DFT results

Task: estimate the PBE result for PtFeB [Fmmm].
Answer: atomic volume 11.1 Å³ per atom

Q: What does vdW-DF-C09 give for a two-dimensional (2D) nanosheet of SnMo3S8?
A: The DOS near EF (about ±0.2 eV) is 0.451 states/eV per atom.

Task: estimate the r2SCAN result for TiMo3 [Cmmm].
Answer: ρ_calc 8.835 g/cm³, ⟨dNN⟩ 2.710 Å, lattice constant a 3.157 Å, lattice constant b 4.516 Å, c-axis length 8.854 Å and mean distance between the titanium site and the 8 closest atoms 2.745 Å

Q: What does rigid-ion Morse (force field) give for MgZn2O3 [C2] (C2 order with 56% unlike pairs)?
A: The atomic volume is 11.8 Å³ per atom.

Q: What does PBEsol give for Sn2GeSi5 [Cm] (uniaxially strained by +2.4% along [001])?
A: The distance from tin to the furthest atom in its first coordination sphere is 2.700 Å and the mean lateral strain ε_lat is -0.679 %.

Task: estimate the PBE result for Sn6Co3Nd [Pmmn].
Answer: atomic volume 20.4 Å³ per atom

Task: estimate the mBJ result for PbSnSTe [R3m].
Answer: CBM effective mass 0.42 m0

Q: What does SCAN give for Ge3Si3N8 [Pm] (+1.5% (001) biaxial strain, out-of-plane dimension fixed)?
A: The CBM effective mass is 0.34 m0.

Q: What does optB88-vdW give for 3R-WS2 (uniaxially strained by -1.6% along [11-20])?
A: The atomic volume is 18.3 Å³ per atom.
Measurements on unstrained WS2 (R3m) find a volume of 17.74 Å³/atom (diffraction).

Q: What does PET-OMat-S (machine-learned potential) give for GeSc2Se2Te2 [Imm2] (remark: without LO-TO splitting)?
A: The highest Γ-point phonon frequency is 237 cm-1.

Task: estimate the PBEsol result for TiO2 [P42/nmc] (at 8 GPa).
Answer: lowest q = 0 optical phonon frequency ν_opt (minus sign if imaginary) -116.9 cm-1

Task: estimate the r2SCAN result for Pt2RuNiSi4 [Pm] (at 12 GPa).
Answer: DOS near EF (about ±0.2 eV) 0.302 states/eV per atom

Q: What does PBE give for NbC [F-43m] (uniaxially strained by -0.75% along [111])?
A: The DOS near EF (about ±0.2 eV) is 0.496 states/eV per atom, the average Fermi velocity is 5.352 10⁵ m/s, the E_strain is 0.552 meV per atom and the uniaxial stress (tension positive) is -1.476 GPa.

Q: What does PBEsol give for NbErO4 [I-4m2]?
A: The lattice constant a is 3.993 Å, the c-axis length is 10.81 Å, the ρ_calc is 6.247 g/cm³, the ⟨dNN⟩ is 2.005 Å, the min. Nb–1NN distance is 1.955 Å and the distance from niobium to the furthest atom in its first coordination sphere is 2.016 Å.

Task: estimate the GFN1-xTB (tight binding) result for AlInP2 [P3m1] (uniaxially strained by +2% along [1-100]).
Answer: E_strain 2.307 meV per atom and uniaxial stress (tension positive) 1.565 GPa

Task: estimate the PBE+D3(BJ) result for ReMoS4 [Pmma] (uniaxially strained by -1.5% along [010]).
Answer: distance from sulfur to the furthest atom in its first coordination sphere 2.445 Å and mean lateral strain ε_lat 0.390 %